First-principles data

DFT (PBEsol) gives B20 RuGe (-3% uniaxial strain along [110], other dimensions held) a mean nearest-neighbor separation of 2.431 Å, a minimum first-shell distance around Ge of 2.421 Å and a distance from germanium to the furthest atom in its first coordination sphere of 3.005 Å.

DFT (PBEsol) gives tetragonal DyFe2Si2 (space group I4/mmm) a DOS within ~0.2 eV of EF of 1.609 states/eV per atom, a spin polarisation near the Fermi level of -63.22 % and a max. atomic spin moment ms of 4.792 Bohr magnetons.

DFT-LDA predicts that dhcp Al (space group P63/mmc) has a DOS within ~0.2 eV of EF of 0.392 states/eV per atom and an energy relative to fcc of 15.27 meV atom⁻¹.

In experiments on PbZrO3 (Pbam), the volume is 14.25 Å³/atom (300 K, diffraction). PET-MAD-S 1.6 (machine-learned potential) predicts that tetragonal lead zirconate (PbZrO3) (space group P4mm) has an average volume per atom of 14.6 Å3/atom.

PBE0 predicts that 2H-copper indium oxide has a calculated energy gap of 2.26 eV.

Measurements on W (Im-3m) find a density of 19.35 g/cm³ (bcc, 298 K, uncertain) and a = 3.158 Å (bcc, 298 K). DFT (PBE) gives tungsten (W) a mass per unit volume of 18.94 g/cm³, a mean nearest-neighbor separation of 2.756 Å, a cell length a of 3.183 Å and an average of the 8 shortest interatomic distances from the W site of 2.756 Å.

rev-vdW-DF2 predicts that MoPF (space group P-6m2) has a DOS within ~0.2 eV of EF of 1.049 states/eV per atom.

PET-MAD-S 1.6 (machine-learned potential) predicts that rhombohedral GaAlNP (space group R3m) has an average volume per atom of 15.5 Å3/atom.